DFT results

r2SCAN and r2SCAN+rVV10 predicts that ZnInGaTe4 (I-4) has a refractive index for light polarized perpendicular to the c axis of 3.017 and a nc of 2.975.

r2SCAN meta-GGA predicts that Ag2BeSnS4 (I-4) has a refractive index for light polarized perpendicular to the c axis of 2.592 and a nc of 2.557.

r2SCAN meta-GGA gives PS3F (Pc) a refractive index n for polarisation along θ = 31° from z, φ = 0° from x of 1.884, an index of refraction for b-polarized light of 1.990 and a refractive index n for polarisation along θ = 59° from z, φ = 180° from x of 2.066.

r2SCAN meta-GGA predicts that BiInO3 (R3c) has a refractive index for light polarized perpendicular to the c axis of 2.335 and a nc of 2.256.

r2SCAN meta-GGA predicts that C10H10LiNO3 (No. 5) has a refractive index n for polarisation along θ = 48° from z, φ = 180° from x of 1.564, an index of refraction for b-polarized light of 1.741 and a refractive index n for polarisation along θ = 42° from z, φ = 0° from x of 1.799.

r2SCAN meta-GGA predicts that AlGaMgSe4 (No. 82) has a refractive index for light polarized perpendicular to the c axis of 2.309 and a nc of 2.361.

r2SCAN meta-GGA predicts that CaS4Sn3 (No. 6) has a refractive index n for polarisation along θ = 11° from z, φ = 180° from x of 3.462, a refractive index n for polarisation along θ = 79° from z, φ = 0° from x of 3.686 and an index of refraction for b-polarized light of 3.839.

r2SCAN meta-GGA gives C10H24BrN2NaO5 (No. 5) a refractive index n for polarisation along θ = 52° from z, φ = 180° from x of 1.558, a refractive index n for polarisation along θ = 38° from z, φ = 0° from x of 1.592 and an index of refraction for b-polarized light of 1.599.

r2SCAN meta-GGA gives AsOF3 (P1) a refractive index n for polarisation along θ = 81° from z, φ = −89° from x of 1.463, a refractive index n for polarisation along θ = 9° from z, φ = 77° from x of 1.494 and a refractive index n for polarisation along θ = 88° from z, φ = −179° from x of 1.604.

r2SCAN meta-GGA gives ZrW2O8 (zirconium tungstate) (No. 31) a na of 1.838, an index of refraction for b-polarized light of 1.798 and a nc of 1.821.

r2SCAN meta-GGA gives As4BeCdGe2 (No. 82) a refractive index for light polarized perpendicular to the c axis of 3.585 and a nc of 3.650.

r2SCAN meta-GGA predicts that WSe2 (tungsten diselenide) (No. 187) has a refractive index for light polarized perpendicular to the c axis of 3.790 and a nc of 2.469. When WSe2 (P63/mmc) is measured, the refractive index is 3.99 (at 1550 nm, in the basal plane, spectroscopic ellipsometry) and the refractive index is 4.5.